Simulation summary

crystal  symmetry  method  result  observed
triclinic Rh5TlS8  P-1, No. 2  HSE06  computed least direct gap 1.25 eV  -
RbBaIn2(PO4)3  P213  HSE06  computed least direct gap 5.66 eV; density 4.58 g/cm³; energy above competing phases -1 meV/atom  -
triclinic GaSO3Cl2F  P-1, No. 2  r2SCAN0  computed least direct gap 7.40 eV; density 2.36 g/cm³; energy above competing phases 19 meV/atom  -
orthorhombic Cu2La2O5  Pbam, No. 55  r2SCAN+U  computed least direct gap 1.58 eV  -
monoclinic Al4Y2Ba6O15  P2/c, No. 13  HSE06  computed least direct gap 5.55 eV  -
cubic Th3P4  I-43d, No. 220  HSE06  computed least direct gap 0.79 eV; computed band gap with spin-orbit coupling 0.55 eV  band gap = 0.44 eV (experimental value quoted from Schoenes et al.)
monoclinic Li7I8  C2/m, No. 12  HSE06  computed least direct gap 2.88 eV  -
triclinic Mo2V2LiNaO12  P1, No. 1  HSE06  computed least direct gap 3.44 eV  -
rhombohedral TiFe2MnO6  R3, No. 146  r2SCANh  computed least direct gap 1.69 eV; density 5.01 g/cm³; energy above competing phases 35 meV/atom  -
orthorhombic WRuYO6  Pna21, No. 33  HSE06  computed least direct gap 1.59 eV  -
rhombohedral NbNpO6  R-3, No. 148  HSE06  computed least direct gap 2.75 eV  -
GeS2  I-42d  HSE06  computed least direct gap 3.88 eV; computed band gap with spin-orbit coupling 3.77 eV; density 3.07 g/cm³; energy above competing phases 29 meV/atom  GeS2 (orthorhombic, Fdd2): density = 2.94 g/cm³ (287 K); GeS2 (phase not stated): band gap = 3.4 eV
tetragonal LuLiF4  -  HSE06  computed least direct gap 10.12 eV  band gap = 11.0 eV (scheelite)
KInHf2N4  R-3m  HSE06  computed least direct gap 3.85 eV; density 8.67 g/cm³; energy above competing phases 101 meV/atom  -
cubic AgI  Fm-3m, No. 225  HSE06  computed least direct gap 3.54 eV  AgI (wurtzite, P63mc): band gap = 2.8 eV (300 K)
orthorhombic TaLaON2  Pna21, No. 33  HSE06  computed least direct gap 2.09 eV  TaLaON2 (alloy, Imma): band gap = 2.0 eV (optical measurement)